Computed values

We ran SOGGA on trigonal PbRe2O6 (P-31m, trigonal) and found that its net magnetic moment is 0.21 μB/atom. We ran HSE06 on trigonal MgZn3Se2Te2 (P3m1, trigonal) (at 2 GPa) and found that its calculated band gap is 1.78 eV. We ran RS-DDH on trigonal CsIrS2 (P-3m1, trigonal) and found that its calculated smallest direct gap is 2.407 eV. When monoclinic Ge2Te5 (C2/m, monoclinic) is calculated with evGW0@r2SCAN, the calculated smallest direct gap is 0.344 eV. When rhombohedral SnGePAs (R3m, rhombohedral) (lattice fixed to that of ZnGePAs) is calculated with LDA, the density of states within about 0.2 eV of the Fermi level is 0.611 states/eV per atom and the mean Fermi velocity is 6.935 10⁵ m/s. When RbClF2 (C2/m) is calculated with HSE06, the calculated band gap is 5.51 eV. We ran PBEsol on tetragonal DyTi2Co2 (I4/mmm, tetragonal) (uniaxial [100] strain of -0.75%) and found that its lattice constant a is 4.075 Å, its lattice constant c is 9.773 Å, its density is 7.696 g/cm³, its mean distance to the nearest neighbour is 2.489 Å, its shortest distance from Co to its first shell of neighbours is 2.255 Å and its longest distance from Co to its first shell of neighbours is 2.425 Å. We ran PBEsol on rhombohedral sodium lanthanum disulfide (NaLaS2) (R-3m, rhombohedral) and found that its lowest optical phonon at the zone centre (negative if imaginary) is 112.7 cm⁻¹. When SrAg2S2 (P-3m1) is calculated with r²SCAN, the volume is 22.3 Å³/atom. When orthorhombic Sc2InAlN4 (Cmmm, orthorhombic) is calculated with r²SCAN, the lattice constant a is 6.285 Å, the lattice constant b is 8.917 Å, the lattice constant c is 3.124 Å, the density is 5.458 g/cm³ and the mean distance to the nearest neighbour is 2.172 Å. When Hf2AlC (R-3m) is calculated with HSE06, the volume is 16.6 Å³/atom. When tetragonal BaInAl (I4/mmm, tetragonal) is calculated with vdW-DF3-opt2, the bulk modulus is 28 GPa. When orthorhombic TaTi2W2Mo (Amm2, orthorhombic) is calculated with LDA, the density of states within about 0.2 eV of the Fermi level is 1.089 states/eV per atom. When trigonal In2AlAsSb2 (P3m1, trigonal) ((0001)-plane biaxial strain: -1%) is calculated with PBEsol, the volume is 30.1 Å³/atom. When cubic Nb3Se (Pm-3n, cubic) is calculated with HSE06 (remark: without LO-TO splitting), the highest zone-center phonon frequency is 293 cm-1. We ran LDA on tetragonal TiAu2 (I4/mmm, tetragonal) ((100)-plane biaxial strain: +2.4%) and found that its density of states within about 0.2 eV of the Fermi level is 0.715 states/eV per atom, its mean Fermi velocity is 2.145 10⁵ m/s, its spin polarisation near the Fermi level is 15.26 % and its largest spin moment on one atom is 0.283 μB. We ran PET-OMat-S+D3(BJ) (machine-learned potential) on monoclinic zirconium trisulphide (ZrS3) (P21/m, monoclinic) (ε = +2% along [100], all other strain components zero) and found that its lowest optical phonon at the zone centre (negative if imaginary) is 73.29 cm⁻¹. We ran BLYP+SOC on hexagonal MgCd2Se3 (P63mc, hexagonal) (remark: doubtful: it includes the strain energy of another functional's geometry) and found that its formation energy is -0.91 eV/atom. We ran PBEsol on tetragonal B2PAs (P-4m2, tetragonal) (at 8 GPa) and found that its volume is 12.0 Å³/atom. When trigonal TaCo2As2 (P-3m1, trigonal) is calculated with optB86b-vdW, the density of states within about 0.2 eV of the Fermi level is 0.670 states/eV per atom. When monoclinic BaSrSnTe3 (C2/m, monoclinic) is calculated with PBEsol, the density is 5.499 g/cm³, the mean distance to the nearest neighbour is 3.224 Å, the lattice constant a is 24.27 Å, the lattice constant b is 4.680 Å, the lattice constant c is 8.189 Å and the β of the conventional cell is 109.4 °. When hexagonal AuCoSe2 (P63/mmc, hexagonal) is calculated with r²SCAN, the formation energy is -0.27 eV/atom. When orthorhombic ordered Cd0.75Zn0.25Te (Amm2, orthorhombic) is calculated with HSE06, the volume is 33.7 Å³/atom. We ran HISS+SOC on monoclinic Cu2CdTiS2Se2 (C2, monoclinic) and found that its calculated band gap is 1.98 eV. When W2S3Te (P3m1) (+2% uniaxial strain along [11-20]) is calculated with B1WC, the calculated band gap is 0.94 eV. We ran PBEsol on rhombohedral SrZrN2 (R-3m, rhombohedral) ((0001)-plane biaxial strain: +3.6%) and found that its energy relative to the unstrained cell is 39.66 meV/atom and its mean in-plane stress, positive in tension is 11.79 GPa. When cubic TaPtAl (F-43m, cubic) (uniaxial [110] strain of -1.2%) is calculated with EAM (force field), the volume is 19.0 Å³/atom. Experimentally, GaSe (phase not stated) has a band gap of 2.03 eV. We ran LDA on monoclinic gallium monoselenide (GaSe) (C2/m, monoclinic) and found that its calculated band gap is 0.60 eV. When hexagonal Hf2GaN (P63/mmc, hexagonal) is calculated with PBEsol, the volume is 15.1 Å³/atom. When unstrained AgInTe2 (I-42d) is measured, the highest zone-centre phonon is 168 cm⁻¹ (far-infrared reflectivity). We ran PET-MAD-S 1.6 (machine-learned potential) on chalcopyrite silver indium ditelluride (uniaxial [110] strain of +1.5%) (remark: without LO-TO splitting) and found that its highest zone-center phonon frequency is 161 cm-1. When tetragonal V3MoRu2 (P4/mmm, tetragonal) is calculated with r²SCAN, the resistivity times mean free path, ρλ (along c) is 13.96 10⁻¹⁶ Ω m². When triclinic Ti2Ta2Cr (P-1, triclinic) is calculated with HSE12s, the volume is 16.3 Å³/atom.